PBEsol gives wurtzite cadmium selenide (uniaxial strain ∥ [11-20]: +1.5%) (remark: doubtful) a mean phonon thermal conductivity κ_ph at a temperature of 300 K of 7.542 W/(m·K), a phonon thermal conductivity κ_ph in the plane normal to c at room temperature of 7.407 W/(m·K), a κ_L along the c axis at room temperature of 7.810 W/(m·K) and an isotopically pure lattice thermal conductivity κ_pure at room temperature, averaged over x, y and z of 7.736 W/(m·K). In the lab, unstrained CdSe (P63mc) shows a thermal conductivity of 9 W/(m K) (295 K). In the lab, unstrained CdSe (hexagonal, P63mc) shows a thermal conductivity of 6.9 W/(m K) (single crystal, along c). In the lab, unstrained CdSe (hexagonal, point group 6mm, P63mc) shows a thermal conductivity of 6.2 W/(m K) (single crystal, in the basal plane, 293 K).
r2SCAN predicts that cubic rubidium hexafluorogermanate (Fm-3m) has a m_e* of 0.64 m₀.
r2SCAN gives CsPdO6Br (P312) a formation energy per atom of -0.32 eV per atom.
SCAN+rVV10 gives Ir2RhTe3S6 (C2/m) (remark: doubtful: it includes the strain energy of another functional's geometry) a formation energy per atom of -0.34 eV per atom.